Simulation summary

1. bare Ta(110) substrate, ordered monolayer of the phosphonic acid C6H7O3P (R-PO(OH)2 → RPO3H* + ½ H2, R = phenyl), 3.72 molecules per square nanometre, with 2 in the computational cell: rev-vdW-DF2 (remark: this kind of calculation missed its lab check) monolayer height, measured from the uncoated surface's highest atom to the molecules' highest atom with H omitted 6.9 angstrom
2. adlayer of EtCp on Co/Si-terminated CoSi(100), lateral cell area: 1.56 nm²: rev-vdW-DF2 (remark: lies above a mixture of thinner and denser layers in rev-vdW-DF2) electron work function at a surface coverage of 3.2 nm⁻² 4.12 eV, mean atoms-in-molecules (Bader) net charge per adsorbate at 3.2 per square nanometre -0.55 e
3. gas-phase dissociative ionization e⁻ + Si(OMe)3(OPh) → Si(OMe)2(OPh) + OCH3⁺ (rearranged) + 2 e⁻: r²SCAN-D4//ωB97X-D3(BJ) (remark: not checked against measurements) thermochemical threshold at 0 K 12.41 eV
4. amorphous InGaZnO4 of low density (4.75 g/cm³), Ga atom (bonded to 4 O; 3.99 Å from the defect) at an O vacancy (charge +2; the missing O was bonded to 3 In and 1 Ga; nearest metals In at 2.4 Å, In at 2.6 Å, Ga at 2.7 Å, In at 3.0 Å and Zn at 3.6 Å): r²SCAN (remark: not checked against measurements; a learned potential made the glass; the structure isn't a minimum in HSE06; includes a lasting rearrangement of the glass; without the cell's charged background, about 0.2 eV higher per unit of positive charge; with the core hole its sign may differ) Ga 1s BE shift (initial state only) vs. mean Ga BE of the defect-free film 0.05 eV, Ga 1s binding energy shift without final-state effects, relative to the same atom in the absence of the defect -0.03 eV
5. Mn(OH)⁺ + OH + 2e⁻ channel in electron ionization of gas-phase Mn(OH)2: r²SCAN-D4//ωB97X-D3(BJ) (remark: not checked against measurements) thermochemical threshold at 0 K 11.83 eV
6. polar orthorhombic (Pca21) HfO2 with Sc on 6.25% of the cation sites and compensating vacancies on 1.56% of the O sites, no applied stress, Hf30Sc2O63 quasirandom supercell (one configuration), homogeneous reversal via polar-spacer layer interchange: r²SCAN+rVV10 (remark: another path to the same state is lower) V‡ per cation site 35.20 Å3, calculated band-gap energy (at the transition state) 4.22 eV
7. gas-phase reaction BiEt3 + H2O → BiEt2(OH) + C2H6: PBE0-D3(BJ) (remark: not checked against measurements) ΔrH(298 K) -30.9 kJ/mol, reaction entropy at 298 K and 1 bar 17 J/(mol K)
8. orthorhombic LiIrB [Fddd, No. 70], lattice parameters a < b < c: r²SCAN cell length a 6.133 angstrom, b lattice parameter 9.182 angstrom, lattice constant c 10.443 angstrom [measured: a = 6.116, b = 9.154, c = 10.466 Å (diffraction, on the paper's own axes)]
9. pair of neutral Ga and Ba atoms in vacuum, vs. E_cm, classical scattering on the repulsive part of V(r), lowest state found: scalar-relativistic r²SCAN (remark: not checked against measurements) momentum-transfer cross section at 100 eV 4.92 Å², momentum-transfer cross section at 300 eV 3.01 Å², momentum-transfer cross section at 1000 eV 1.67 Å², momentum-transfer cross section at 3000 eV 0.881 Å²
10. amorphous multicomponent oxide with In, Ga and Zn cations in a mole ratio of 4:2:3, Ga atom (bonded to 4 O and 1 H; to 4 O without the defect; 1.87 Å from the defect) at an O vacancy holding two H (charge 0; as two H on metals; the missing O was bonded to 3 In and 1 Zn; nearest metals Zn at 2.1 Å, In at 2.2 Å, In at 2.3 Å, In at 2.5 Å and Zn at 3.1 Å): LAK on r²SCAN geometries (remark: such values missed their lab check; a learned potential made the glass) ⁷¹Ga quadrupolar coupling constant C_Q -7.2 MHz
11. the reaction cod* → cyclo[CCH2CH2CHCHCH2CH2CH]* + H* on Ru(0001), cod: 1,5-cyclooctadiene: r²SCAN+rVV10//rev-vdW-DF2 (remark: not checked against measurements) reaction energy at infinite separation of the adsorbed species -0.47 eV
12. aqueous species SiO2(C6H4NO2)(OH)²⁻, tetrahedral, singlet, ligand bound by 1 ring N; ligand, in any protonation state: picolinate: B3LYP-D4/C-PCM with 12 explicit outer waters average Si–N(ring) bond length 1.924 angstrom, mean Si–O(oxido) bond length 1.585 angstrom, average Si–OH bond length 1.650 angstrom, number of H-bonds donated to outer-shell waters 1, no. of H-bonds accepted from outer H₂O 10
13. cubic diamond (C), substitutional Ni, net magnetization 0 μB (q = +2), 1 μB (q = +1): DD-r²SCAN (remark: such values missed their lab check) Franck–Condon shift d_FC in charge state +2, from the geometry of charge state +1 0.25 eV, Huang–Rhys factor on the q = +2 potential energy surface, starting from the q = +1 structure 5.6, effective phonon energy ħΩ in charge state +2, along the +2/+1 configuration coordinate 45 meV, Franck–Condon shift d_FC in charge state +1, from the geometry of charge state +2 0.24 eV, Huang–Rhys factor on the q = +1 potential energy surface, starting from the q = +2 structure 5.3, effective phonon energy ħΩ in charge state +1, along the +2/+1 configuration coordinate 45 meV
14. interstitial O2 in amorphous InGaZnO_x (In:Ga:Zn = 5:1:3): r²SCAN (remark: a learned potential made the glass; not checked against measurements, and a related check on crystals missed; the sites that gave a value needn't be typical) site-to-site spread (1σ) in the 0/-2 transition level for sites next to voids 0.29 eV
15. the aqueous cleavage of the Si-N bond of Si(OSiH3)(NH2)2-NHSiH3 (a cluster model of silicon oxynitride) by acid hydrolysis with H3O⁺, 3 further explicit waters, etchant at 1 mol/L, associative path: LC-ωPBE-D3(BJ)/SMD//B3LYP-D4 (remark: this method missed its lab check) free energy of the adduct INT4 relative to the isolated reactants at 25 °C -36.1 kJ/mol, ΔG‡ of TS5 measured from the separated reactants (3 H transfers, 25 °C) -18.8 kJ/mol, Gibbs free energy of the fifth intermediate (adduct) relative to the separated reactants at 25 °C -78.7 kJ/mol, Gibbs energy ΔG of transition state 6 (silicon–nitrogen bond cleavage) at 25 °C referenced to the reactants at infinite separation -55.2 kJ/mol, ΔG_PC relative to isolated reactants (T = 25 °C) -95.8 kJ/mol
16. amorphous multicomponent oxide with In, Ga and Zn cations in a mole ratio of 2:1:2, O atom (bonded to 2 In, 1 Ga and 1 Zn; 3.24 Å from the defect) at an O vacancy (charge +2; the missing O was bonded to 2 In, 1 Ga and 1 Zn; nearest metals Zn at 1.9 Å, Ga at 2.0 Å, In at 2.4 Å, In at 2.6 Å and Ga at 3.3 Å): r²SCAN (remark: not checked against measurements; a learned potential made the glass; without the cell's charged background, about 0.2 eV higher per unit of positive charge; with the core hole its sign may differ) O 1s BE shift (initial state only) vs. mean O BE of the defect-free film -0.13 eV, O 1s binding energy shift without final-state effects, relative to the same atom in the absence of the defect -0.28 eV
17. hexagonal LuIr3B2 [P6/mmm, No. 191]: RPBE + Boltzmann transport (remark: the same calculation in r2SCAN missed its lab check; the phonons aren't converged; the lattice has imaginary phonons at 295 K in one or more functionals; the mean free path is too short for Boltzmann transport to be reliable) electron-phonon resistivity at 295 K along [100] 115 micro-ohm cm, c-axis phonon-limited resistivity at 295 K 28.7 micro-ohm cm, direction-averaged phonon-limited resistivity at 295 K 57.4 micro-ohm cm
18. antipolar Pbca phase of HfO2, coherent with the (111) plane of the polar phase at -3% biaxial strain, in its own most stable orientation: HSE06 on r²SCAN+rVV10 geometries (remark: not checked against measurements) energy relative to the polar orthorhombic Pca2_1 film -24.7 meV per formula unit
19. MoCl2 adsorbed on the Mo(110) surface precovered with 6.2 × 10^14 I atoms/cm², lateral cell area: 1.12 nm²: optB88-vdW//rev-vdW-DF2 (remark: the same calculation in rev-vdW-DF2 missed its lab check on clean surfaces) E_f [reference phases: Mo(s), HCl(g), H2(g)] -1.38 eV, coverage-induced change in adsorption energy from the clean surface (positive if weaker) 1.72 eV
20. 4H-SiC, interstitial N atom next to an interstitial H atom, 4H polytype, charge 0, Cs symmetry, local vibrational mode: the 4th highest of 8, a bend or wag of H across its bond to C: r²SCAN ¹²C→¹³C isotope shift of the harmonic frequency for one C atom 1.09 Å from the defect's H -7.0 1/cm
21. amorphous multicomponent oxide with In, Ga and Zn cations in a mole ratio of 1:2:1, O atom (bonded to 2 Ga and 1 Zn at 1.91 to 1.92 Å), quenched, defect-free, sample ID 1: LAK on r²SCAN geometries (remark: such values missed their lab check; a learned potential made the glass) ¹⁷O quadrupole coupling constant (C_Q) 2.82 MHz
22. transition state in the aqueous oxidation of the Ge-Ge bond of GeH2(GeH3)-GeH3 (a cluster model of germanium) by H2O2, 3 further explicit waters, etchant at 1 mol/L, one-step oxidation; at this point: 2 Ge-O bonds form, Ge-Ge breaks, O-O breaks and 4 H transfers: B3LYP-D4/C-PCM interatomic distance r(Ge-Ge) for the bond to the departing group 2.622 angstrom, imaginary-mode frequency ν_i (magnitude) 531 1/cm, forming Ge–O bond distance 2.316 angstrom, bond angle between the attacking and departing groups 57 degrees
23. amorphous indium gallium oxide with an atomic In:Ga ratio of 3:1, O atom (bonded to 3 In; 3.39 Å from the defect) at interstitial H (charge -1; as H on metal; nearest metals In at 1.9 Å, In at 2.0 Å, Ga at 3.0 Å, In at 3.1 Å and In at 3.4 Å): HSE06 on r²SCAN geometries (remark: such values missed their lab check; a learned potential made the glass; usually not the lowest form at this charge; includes a lasting rearrangement of the glass) ¹⁷O quadrupole coupling constant (C_Q) 5.09 MHz
24. adsorbate-free Ir(111), Cl atom (bonded to Zr, and to Ir of the surface; one of 3 alike) of intact adsorbed ZrCl4, areal coverage of 0.98 per square nanometer: r²SCAN+rVV10 d_Cl-Zr 2.54 angstrom, bond length between adsorbate Cl and surface Ir 2.45 angstrom, height above the topmost non-hydrogen atom of the adsorbate-free surface 2.5 angstrom